First-principles data

r²SCAN gives AgSeO2F (#11) an E_f of -0.91 eV atom⁻¹.
r²SCAN gives InFe2Hf (#123) (remark: doubtful) an elastic modulus C44 of 76.37 GPa, an orbital magnetic moment of the most magnetic element of 0.086 μ_B, a Poisson's ratio (Voigt–Reuss–Hill average) of 0.355, a longitudinal sound speed in the polycrystalline material of 3.860 km s⁻¹, a polycrystalline shear wave velocity of 1.829 km s⁻¹ and an elastic-constant Debye temperature TD of 240.8 K.
When unstrained CuAu3 (ordered L1_2, Pm-3m) is measured, the band gap is 0 eV (metallic, no gap). DFT-LDA predicts that L12-ordered CuAu3 (+2% biaxial strain in the (110) plane) has a calculated electronic band gap of 0.00 eV.
When unstrained TiSi2 (Fddd) is measured, the volume is 14.14 Å³/atom (diffraction). r²SCAN predicts that hexagonal C40 titanium disilicide (-2% biaxial strain in the (10-10) plane) has an atomic volume of 13.5 Å³ per atom.
HSE predicts that Ru2LaGeSi (#107) (+2.25% biaxial strain in the (001) plane) has a calculated electronic band gap of 0.00 eV.
PET-MAD-S 1.6 (machine-learned potential) predicts that Bi2ZnHf6 (#189) has a wavenumber of the lowest-lying optical phonon at the Brillouin zone centre (negative if imaginary) of 70.18 cm^-1.
GGA-PBEsol gives Fe7Ti2 (#69) a longitudinal sound speed in the polycrystalline material of 5.736 km s⁻¹, a polycrystalline shear wave velocity of 2.842 km s⁻¹ and an elastic-constant Debye temperature TD of 418.0 K.
SevenNet-l3i5 (machine-learned potential) gives PtCr3 (#221) a wavenumber of the lowest-lying optical phonon at the Brillouin zone centre (negative if imaginary) of -65.57 cm^-1.
r²SCAN predicts that VTi2HfO8 (#21) (+0.8% biaxial strain in the (100) plane) has a lattice parameter a of 5.375 Å, a length of lattice vector b of 9.778 Å, a unit-cell parameter c of 5.471 Å, a crystal density of 5.234 g/cm^3, a ⟨dNN⟩ of 1.949 Å and a shortest V–X distance (X in the first shell) of 1.917 Å.
r²SCAN gives K2CaMnV2O8 (P-3m1) a largest local spin magnetic moment μ_spin of 4.464 μ_B.
HSE predicts that CN (#58) (at 8 GPa) (remark: doubtful: the k-points may have missed a band edge, or a crossing of bands) has a calculated electronic band gap of 5.47 eV.
PET-MAD-S 1.6 (machine-learned potential) predicts that Hg2MgTe3 (#44) has an atomic volume of 34.9 Å³ per atom.
HSE predicts that a 2D sheet of InSiTe3 (+1.5% biaxial strain in its plane) has a ⟨dNN⟩ of 2.576 Å, a distance between the outermost atomic planes of 3.723 Å, a shortest Te–X distance (X in the first shell) of 2.517 Å and a largest Te–ligand distance in the first coordination shell of 2.517 Å.
TASK gives C4Cl3CoO4Ge (#146) (at 2 GPa) an effective mass of electrons of 2.54 m0.
r²SCAN+rVV10 predicts that CS2 (carbon disulfide) (#64) has a mh* (harmonic average over directions) of 1.640 m0.
r²SCAN gives Cu8Au (#139) an elastic modulus C33 of 200.9 GPa, an elastic modulus C44 of 79.50 GPa, a Poisson's ratio (Voigt–Reuss–Hill average) of 0.353, a longitudinal sound speed in the polycrystalline material of 4.663 km s⁻¹, a polycrystalline shear wave velocity of 2.222 km s⁻¹ and an elastic-constant Debye temperature TD of 323.6 K.
GGA-PBEsol predicts that Lu4ZrAg5 (P4/mmm) (+3.6% shear strain between [001] and [110]) has a calculated electronic band gap of 0.00 eV.
SevenNet-0+D3(BJ) (machine-learned potential) predicts that Sr2TeI2 (#166) (remark: without LO-TO splitting) has a highest optical phonon frequency at Γ of 136 cm^-1.
GGA-PBEsol predicts that GaScYLaC (#47) (-0.8% biaxial strain in the (001) plane) has an atomic volume of 21.8 Å³ per atom.
When CrSi2 (P6222) is measured, the highest zone-centre phonon is 456 cm⁻¹ (single crystal, 295 K, circularly polarised Raman). SevenNet-l3i5 (machine-learned potential) gives C40 chromium disilicide (remark: without LO-TO splitting) a highest optical phonon frequency at Γ of 391 cm^-1.
PET-OMat-S (machine-learned potential) predicts that Ag2Mo5 (#12) has an E_f of 0.46 eV atom⁻¹.
As measured, unstrained W (β (A15), Pm-3n) has a density of 19 g/cm³. r²SCAN gives W (tungsten) (#223) (-0.5% uniaxial strain along [110]) a crystal density of 18.88 g/cm^3, a ⟨dNN⟩ of 2.600 Å, a shortest W–X distance (X in the first shell) of 2.527 Å, a largest W–ligand distance in the first coordination shell of 3.104 Å and a mean strain normal to the load axis of 0.163 %.
mBJ predicts that AuSi2 (Pbca) (+4.5% shear strain between [100] and [001]) has a calculated electronic band gap of 0.00 eV.
HSE gives AgLaSeSO8 (#156) (+1.2% biaxial strain in the (0001) plane) an atomic volume of 16.2 Å³ per atom.
GLLB-SC predicts that HgCd5STe5 (#25) has an effective mass of electrons of 0.06 m0.
GGA-PBEsol predicts that LuCu2O4 (I41/a) (+2% uniaxial strain along [001]) has an atomic volume of 10.5 Å³ per atom.
r²SCAN gives Pt5NiPdSi2 (I-4m2) an atomic volume of 15.8 Å³ per atom.
SevenNet-l3i5 (machine-learned potential) gives K2SF2Cl4 (#139) (remark: without LO-TO splitting) a highest optical phonon frequency at Γ of 484 cm^-1.
LAK predicts that SnV2O6 (#162) (no spin) has a DOS within ~0.4 eV of EF of 0.714 states/eV per atom.
r²SCAN predicts that Ga4FeSc2Ge2 (#139) has a crystal density of 6.174 g/cm^3, a ⟨dNN⟩ of 2.557 Å, a lattice parameter a of 4.044 Å, a unit-cell parameter c of 18.75 Å and an average Ga-site bond length (11 nearest neighbors) of 2.749 Å.
r²SCAN predicts that Ca2PtAu (Amm2) (-1.2% uniaxial strain along [100]) has a wavenumber of the lowest-lying optical phonon at the Brillouin zone centre (negative if imaginary) of 66.00 cm^-1.
r²SCAN gives Al2In3As2Sb3 (#160) (-3% biaxial strain in the (0001) plane) a strain energy of 19.41 meV/atom and an average in-plane stress (tensile positive) of -3.556 GPa.